Computed values

Q: What does PET-OMat-S (machine-learned potential) give for ErHf (P-6m2)?
A: The modulus of rigidity (Hill average) is 52.44 GPa, the VRH-averaged elastic modulus E is 124.8 GPa, the elastic stiffness coefficient c11 is 130.8 GPa, the elastic stiffness coefficient c12 is 29.47 GPa, the elastic stiffness coefficient c13 is 33.51 GPa and the elastic stiffness coefficient c33 is 150.0 GPa.

Q: What does MACE-MPA-0 (machine-learned potential) give for RhAl3 (Pm-3m)?
A: The modulus of rigidity (Hill average) is 48.93 GPa, the VRH-averaged elastic modulus E is 132.1 GPa, the elastic stiffness coefficient c11 is 197.8 GPa, the elastic stiffness coefficient c12 is 121.5 GPa, the elastic stiffness coefficient c44 is 57.78 GPa and the VRH Poisson's ratio is 0.350.

Q: What does PET-OMat-S (machine-learned potential) give for Co12ZnAl3 (P4/mmm)?
A: The modulus of rigidity (Hill average) is 47.67 GPa, the VRH-averaged elastic modulus E is 131.0 GPa, the elastic stiffness coefficient c11 is 195.2 GPa, the elastic stiffness coefficient c12 is 162.9 GPa, the elastic stiffness coefficient c13 is 160.0 GPa and the elastic stiffness coefficient c33 is 198.6 GPa.

Task: estimate the PET-MAD-S 1.6 (machine-learned potential) result for CsCl-type LuAu.
Answer: modulus of rigidity (Hill average) 30.66 GPa, VRH-averaged elastic modulus E 83.02 GPa, elastic stiffness coefficient c11 130.0 GPa, elastic stiffness coefficient c12 77.15 GPa, elastic stiffness coefficient c44 33.84 GPa and VRH Poisson's ratio 0.354

Q: What does MACE-MPA-0+D3(BJ) (machine-learned potential) give for InGaSe2 (No. 187)?
A: The modulus of rigidity (Hill average) is 17.62 GPa, the VRH-averaged elastic modulus E is 44.71 GPa, the elastic stiffness coefficient c11 is 77.03 GPa, the elastic stiffness coefficient c12 is 27.97 GPa, the elastic stiffness coefficient c13 is 11.65 GPa and the elastic stiffness coefficient c33 is 47.25 GPa.

Q: What does PET-OMat-S (machine-learned potential) give for HgZnTe2 (No. 186)?
A: The modulus of rigidity (Hill average) is 15.83 GPa, the VRH-averaged elastic modulus E is 41.63 GPa, the elastic stiffness coefficient c11 is 57.94 GPa, the elastic stiffness coefficient c12 is 29.36 GPa, the elastic stiffness coefficient c13 is 23.29 GPa and the elastic stiffness coefficient c33 is 70.15 GPa.

Task: estimate the MACE-MPA-0 (machine-learned potential) result for WSO6 (No. 123).
Answer: modulus of rigidity (Hill average) 138.4 GPa, VRH-averaged elastic modulus E 341.7 GPa, elastic stiffness coefficient c11 410.6 GPa, elastic stiffness coefficient c12 188.4 GPa, elastic stiffness coefficient c13 35.64 GPa and elastic stiffness coefficient c33 585.6 GPa

Q: What does rigid-ion Morse (force field) give for Mg2TiGeO6 (No. 146)?
A: The modulus of rigidity (Hill average) is 84.62 GPa, the VRH-averaged elastic modulus E is 218.7 GPa, the elastic stiffness coefficient c11 is 349.6 GPa, the elastic stiffness coefficient c12 is 136.4 GPa, the elastic stiffness coefficient c13 is 85.54 GPa and the elastic stiffness coefficient c33 is 284.1 GPa.

Task: estimate the PET-MAD-S 1.6 (machine-learned potential) result for Nb6BiSb (No. 200).
Answer: modulus of rigidity (Hill average) 81.52 GPa, VRH-averaged elastic modulus E 206.7 GPa, elastic stiffness coefficient c11 280.0 GPa, elastic stiffness coefficient c12 82.26 GPa, elastic stiffness coefficient c44 71.64 GPa and VRH Poisson's ratio 0.268

Task: estimate the GFN1-xTB (tight binding) result for In2PAs (No. 160).
Answer: modulus of rigidity (Hill average) 19.20 GPa, VRH-averaged elastic modulus E 52.07 GPa, elastic stiffness coefficient c11 89.76 GPa, elastic stiffness coefficient c12 48.27 GPa, elastic stiffness coefficient c13 42.36 GPa and elastic stiffness coefficient c33 95.90 GPa

Task: estimate the EAM (force field) result for NiAgCo2 (No. 99).
Answer: modulus of rigidity (Hill average) 46.34 GPa, VRH-averaged elastic modulus E 125.0 GPa, elastic stiffness coefficient c11 209.4 GPa, elastic stiffness coefficient c12 77.65 GPa, elastic stiffness coefficient c13 125.5 GPa and elastic stiffness coefficient c33 163.2 GPa

Experimentally, CsBr (CsCl structure, Pm-3m) has a shear modulus of 8.81 GPa (300 K, Hill average of single-crystal constants, ultrasonic pulse). Experimentally, CsBr (CsCl type, Pm-3m) has a longitudinal speed of sound of 2.478 km/s (single crystal, 298 K, Hill average of single-crystal constants, ultrasonic pulse). Experimentally, CsBr (Pm-3m) has a Young's modulus of 23.4 GPa (polycrystal, 220 K, Hill average computed from single-crystal elastic constants) and a Poisson's ratio of 0.257 (polycrystal, 300 K, Hill average computed from single-crystal elastic constants).
Task: estimate the DFT (PBE) result for rock-salt CsBr (Fm-3m).
Answer: modulus of rigidity (Hill average) 5.14 GPa, VRH-averaged elastic modulus E 13.23 GPa, energy relative to the CsCl-type phase -39.90 meV atom⁻¹, VRH Poisson's ratio 0.287 and longitudinal sound speed in the polycrystalline material 2.216 km s⁻¹

In the lab, PbSe (Fm-3m) shows a shear modulus of 25.3 GPa (rock salt, ultrasonic sound velocity), a Young's modulus of 64.8 GPa, a C11 of 124 GPa (cubic), a C12 of 19.7 GPa (rock salt, 77.4 K), a C44 of 15.91 GPa (298 K) and a Poisson's ratio of 0.291 (isotropic average of measured elastic constants).
Task: estimate the DFT (PBEsol) result for clausthalite (lead selenide).
Answer: modulus of rigidity (Hill average) 30.52 GPa, VRH-averaged elastic modulus E 77.08 GPa, elastic stiffness coefficient c11 139.8 GPa, elastic stiffness coefficient c12 11.42 GPa, elastic stiffness coefficient c44 17.60 GPa and VRH Poisson's ratio 0.263

Task: estimate the PET-MAD-S 1.6 (machine-learned potential) result for Hf2V2Si3Ge (No. 6).
Answer: modulus of rigidity (Hill average) 89.44 GPa, VRH-averaged elastic modulus E 224.3 GPa, VRH Poisson's ratio 0.254, longitudinal sound speed in the polycrystalline material 5.698 km s⁻¹, polycrystalline transverse sound velocity 3.273 km s⁻¹ and Debye temperature derived from elastic moduli 435.9 K

Measurements on Sr (Fm-3m) find a shear modulus of 6.2 GPa (α (fcc)), a Young's modulus of 15.7 GPa, a C11 of 17 GPa (from measured phonon spectra), a C12 of 9.9 GPa (single crystal, 298 K), a C44 of 9.9 GPa (from measured phonon spectra) and a Poisson's ratio of 0.284.
Q: What does DFT (PBE) give for Sr (Fm-3m)?
A: The modulus of rigidity (Hill average) is 6.09 GPa, the VRH-averaged elastic modulus E is 15.61 GPa, the elastic stiffness coefficient c11 is 15.18 GPa, the elastic stiffness coefficient c12 is 10.26 GPa, the elastic stiffness coefficient c44 is 10.99 GPa and the VRH Poisson's ratio is 0.281.

Q: What does PET-OMAD-S+D3(BJ) (machine-learned potential) give for Ga2PAs (No. 156) (on the lattice of In2PAs)?
A: The modulus of rigidity (Hill average) is 31.65 GPa, the VRH-averaged elastic modulus E is 64.76 GPa, the elastic stiffness coefficient c11 is 67.67 GPa, the elastic stiffness coefficient c12 is 4.32 GPa, the elastic stiffness coefficient c13 is -3.36 GPa and the elastic stiffness coefficient c33 is 73.19 GPa.

Task: estimate the MACE-MPA-0 (machine-learned potential) result for SnGeSi2O8 (No. 5).
Answer: modulus of rigidity (Hill average) 24.59 GPa and VRH-averaged elastic modulus E 50.40 GPa

Q: What does DFT (PBEsol) give for SnSi2Ge3 (Imm2)?
A: The modulus of rigidity (Hill average) is 46.87 GPa, the VRH-averaged elastic modulus E is 115.2 GPa, the VRH Poisson's ratio is 0.229, the empirically predicted hardness H_V is 7.077 GPa and the longitudinal sound speed in the polycrystalline material is 5.371 km s⁻¹.

Q: What does SevenNet-0 (machine-learned potential) give for Co2ZrSi6 (I4/mmm)?
A: The modulus of rigidity (Hill average) is 46.11 GPa, the VRH-averaged elastic modulus E is 126.4 GPa, the elastic stiffness coefficient c11 is 214.2 GPa, the elastic stiffness coefficient c12 is 120.5 GPa, the elastic stiffness coefficient c13 is 143.2 GPa and the elastic stiffness coefficient c33 is 236.4 GPa.

Q: What does SevenNet-l3i5 (machine-learned potential) give for Mn2Fe2PdNi11 (No. 38)?
A: The modulus of rigidity (Hill average) is 68.68 GPa and the VRH-averaged elastic modulus E is 181.0 GPa.

Q: What does EAM (force field) give for Fe2Pt3Ni3 (No. 99)?
A: The modulus of rigidity (Hill average) is 53.02 GPa, the VRH-averaged elastic modulus E is 145.3 GPa, the elastic stiffness coefficient c11 is 265.2 GPa, the elastic stiffness coefficient c12 is 154.6 GPa, the elastic stiffness coefficient c13 is 175.0 GPa and the elastic stiffness coefficient c33 is 183.7 GPa.

Task: estimate the PET-OMat-S (machine-learned potential) result for WVSi (No. 107).
Answer: modulus of rigidity (Hill average) 83.90 GPa, VRH-averaged elastic modulus E 222.8 GPa, elastic stiffness coefficient c11 304.5 GPa, elastic stiffness coefficient c12 152.5 GPa, elastic stiffness coefficient c13 164.8 GPa and elastic stiffness coefficient c33 385.4 GPa

Q: What does EAM (force field) give for Ti2CoAl (No. 123) (remark: doubtful: it relaxed to a cell whose proportions differ from the given one's by over 8%)?
A: The modulus of rigidity (Hill average) is 41.89 GPa, the VRH-averaged elastic modulus E is 112.7 GPa, the elastic stiffness coefficient c11 is 158.5 GPa, the elastic stiffness coefficient c12 is 104.5 GPa, the elastic stiffness coefficient c13 is 108.0 GPa and the elastic stiffness coefficient c33 is 138.5 GPa.

Q: What does PET-OMAD-S+D3(BJ) (machine-learned potential) give for Ga4Te2SeS (No. 156)?
A: The modulus of rigidity (Hill average) is 21.71 GPa, the VRH-averaged elastic modulus E is 54.41 GPa, the elastic stiffness coefficient c11 is 85.23 GPa, the elastic stiffness coefficient c12 is 26.92 GPa, the elastic stiffness coefficient c13 is 16.19 GPa and the elastic stiffness coefficient c33 is 53.35 GPa.

Task: estimate the DFT (PBE) result for cesium hafnium iodide (No. 225).
Answer: modulus of rigidity (Hill average) 3.63 GPa, VRH-averaged elastic modulus E 9.26 GPa, elastic stiffness coefficient c11 10.38 GPa, elastic stiffness coefficient c12 5.10 GPa and elastic stiffness coefficient c44 4.50 GPa

Task: estimate the DFT-LDA result for YSc2GaN4 (No. 123) (on the lattice of YSc2InN4).
Answer: modulus of rigidity (Hill average) 115.6 GPa, VRH-averaged elastic modulus E 277.1 GPa, elastic stiffness coefficient c11 337.1 GPa, elastic stiffness coefficient c12 41.52 GPa and elastic stiffness coefficient c13 96.93 GPa

Task: estimate the PET-OMat-S (machine-learned potential) result for L12 Fe3Ni (No. 221).
Answer: modulus of rigidity (Hill average) 67.61 GPa, VRH-averaged elastic modulus E 167.5 GPa, elastic stiffness coefficient c11 132.1 GPa, elastic stiffness coefficient c12 94.21 GPa, elastic stiffness coefficient c44 146.6 GPa and VRH Poisson's ratio 0.239

Q: What does MACE-MPA-0 (machine-learned potential) give for Mn2FeCo (No. 25)?
A: The modulus of rigidity (Hill average) is 100.7 GPa, the VRH-averaged elastic modulus E is 259.8 GPa, the VRH Poisson's ratio is 0.289, the longitudinal sound speed in the polycrystalline material is 6.211 km s⁻¹, the polycrystalline transverse sound velocity is 3.381 km s⁻¹ and the Debye temperature derived from elastic moduli is 511.4 K.

Q: What does MACE-MPA-0 (machine-learned potential) give for ScIn2GaO6 (R3)?
A: The modulus of rigidity (Hill average) is 67.87 GPa, the VRH-averaged elastic modulus E is 178.6 GPa, the elastic stiffness coefficient c11 is 275.7 GPa, the elastic stiffness coefficient c12 is 138.8 GPa, the elastic stiffness coefficient c13 is 101.3 GPa and the elastic stiffness coefficient c33 is 231.7 GPa.

Q: What does SevenNet-0 (machine-learned potential) give for SrAu2Se4 (No. 88)?
A: The modulus of rigidity (Hill average) is 8.05 GPa, the VRH-averaged elastic modulus E is 22.50 GPa, the elastic stiffness coefficient c11 is 43.40 GPa, the elastic stiffness coefficient c12 is 24.46 GPa, the elastic stiffness coefficient c13 is 33.93 GPa and the elastic stiffness coefficient c33 is 80.60 GPa.

Q: What does PET-OMat-S (machine-learned potential) give for Ta2VC3 (No. 15)?
A: The modulus of rigidity (Hill average) is 175.1 GPa, the VRH-averaged elastic modulus E is 437.5 GPa, the maximum zone-centre vibrational frequency of the computational cell is 734.8 1/cm, the total energy with respect to the Immm-ordered phase is -3.165 meV atom⁻¹, the VRH Poisson's ratio is 0.250 and the longitudinal sound speed in the polycrystalline material is 6.701 km s⁻¹.

Q: What does PET-OMat-S (machine-learned potential) give for GaAl2Sb3 (No. 119)?
A: The modulus of rigidity (Hill average) is 28.66 GPa, the VRH-averaged elastic modulus E is 71.77 GPa, the elastic stiffness coefficient c11 is 91.34 GPa, the elastic stiffness coefficient c12 is 18.49 GPa, the elastic stiffness coefficient c13 is 34.99 GPa and the elastic stiffness coefficient c33 is 74.48 GPa.